DFT results

monoclinic Ba₄CdSnAs₄ in Cm, #8 | DFT (PBEsol) | formation enthalpy: -0.90 eV per atom
Al2AsSb in R3m | DFT (PBEsol) | formation enthalpy: -0.23 eV per atom
Si7Ge3CSn3 in Cm | DFT (PBE) | formation enthalpy: 0.20 eV per atom
orthorhombic NbWMo in Cmcm, #63 | PET-OMat-S (machine-learned potential) | formation enthalpy: -0.05 eV per atom
Ga7AlSb3As5 in Pm | DFT (r2SCAN) (remark: doubtful: it includes the strain energy of another functional's geometry) | formation enthalpy: -0.37 eV per atom
monoclinic ordered Hf₀.₅Ti₀.₅SnS₂.₅Se₁.₅ in Pm, #6 | r²SCAN+rVV10 (remark: doubtful: it includes the strain energy of another functional's geometry) | formation enthalpy: -1.02 eV per atom
Ge2MnTe4 in R3m | rev-vdW-DF2 | formation enthalpy: -0.11 eV per atom
orthorhombic ordered NiGe₀.₅Si₀.₅ in Pmc2₁, #26 | DFT (PBE) | formation enthalpy: -0.39 eV per atom
orthorhombic ordered Zr₀.₅Ti₀.₅N in Pmmn, #59 | DFT (PBE) | formation enthalpy: -1.62 eV per atom
monoclinic ordered Sb₂Se₁.₂₅S₁.₇₅ in Pm, #6 | r²SCAN+D3(BJ) (remark: doubtful: it includes the strain energy of another functional's geometry) | formation enthalpy: -0.33 eV per atom
monoclinic ordered Si₀.₇₅Ge₀.₂₅O₂ in C2, #5 | revPBE+D3(BJ) (remark: doubtful: it includes the strain energy of another functional's geometry) | formation enthalpy: -2.41 eV per atom
TiSnSe4 in P2/m, sheet, 1 layer | r²SCAN+rVV10 (remark: doubtful: it includes the strain energy of another functional's geometry) | formation enthalpy: -0.74 eV per atom
monoclinic ordered BiSeI₀.₂₅Br₀.₇₅ in Pm, #6 | rev-vdW-DF2 | formation enthalpy: -0.64 eV per atom
orthorhombic ordered Ta₀.₅Nb₀.₅B₂ in Immm, #71 | SevenNet-l3i5 (machine-learned potential) | formation enthalpy: -0.68 eV per atom
monoclinic ordered Sn₀.₅Ge₀.₅Se₀.₂₅Te₀.₇₅ in Cm, #8 | LAK (remark: doubtful: it includes the strain energy of another functional's geometry) | formation enthalpy: -0.07 eV per atom
orthorhombic ordered MoS₀.₅Se₁.₅ in Pmn2₁, #31 | DFT (PBEsol) (remark: doubtful: it includes the strain energy of another functional's geometry) | formation enthalpy: -0.78 eV per atom
trigonal ordered Sn₀.₅Si₀.₅C in P3m1, #156 | DFT (PBE) | formation enthalpy: 0.42 eV per atom
lead(II) selenite, sheet | MACE-MPA-0 (machine-learned potential) | formation enthalpy: -1.10 eV per atom
trigonal BaPb₂Ti₃O₉ in P3m1, #156 | DFT (PBE) | formation enthalpy: -2.56 eV per atom
w-aluminium nitride | r²SCAN+D4 | formation enthalpy: -1.68 eV per atom; vs experiment: formation enthalpy = -318 kJ/mol (hexagonal, 298 K)
hexagonal CaAgAs in P6̄2m, #189 | AM05 | formation enthalpy: -0.79 eV per atom
monoclinic CaZrCo₄Si₄ in C2/m, #12 | DFT (r2SCAN) (remark: doubtful: it includes the strain energy of another functional's geometry) | formation enthalpy: -0.64 eV per atom
monoclinic SnPtSe₄ in C2/m, #12, sheet, 1-layer-thick film | PET-OMat-S (machine-learned potential) (remark: doubtful: it includes the strain energy of another functional's geometry) | formation enthalpy: -0.39 eV per atom
WMoTe4, sheet | PET-OMAD-S (machine-learned potential) | formation enthalpy: -0.14 eV per atom
monoclinic SnSTe in Pm, #6, sheet, 1-layer-thick film | PBE+D3(BJ) | formation enthalpy: -0.22 eV per atom
monoclinic ordered In₀.₅Al₀.₅ScO₃ in Cm, #8 | MACE-MPA-0 (machine-learned potential) | formation enthalpy: -2.97 eV per atom
monoclinic W₂Co₃Mo₃ in C2, #5 | DFT (PBE) (remark: doubtful: it includes the strain energy of another functional's geometry) | formation enthalpy: 0.23 eV per atom
2H-tantalum disulphide | PBE+D3(BJ) | formation enthalpy: -1.17 eV per atom; vs experiment: formation enthalpy = -354 kJ/mol (powder, Kubaschewski's thermochemical tables)
rhombohedral LiCuBi₂O₆ in R32, #155 | MACE-MPA-0 (machine-learned potential) | formation enthalpy: -1.13 eV per atom
hexagonal La₂Si₃O₉ in P6₃/m, #176 | MACE-MPA-0 (machine-learned potential) | formation enthalpy: -3.28 eV per atom
wolframite-type scandium orthotantalate | DFT (PBE) (remark: doubtful: it includes the strain energy of another functional's geometry) | formation enthalpy: -3.26 eV per atom
monoclinic sodium lithium carbonate in C2/m, #12 | r²SCAN+D3(BJ) (remark: doubtful: it includes the strain energy of another functional's geometry) | formation enthalpy: -1.87 eV per atom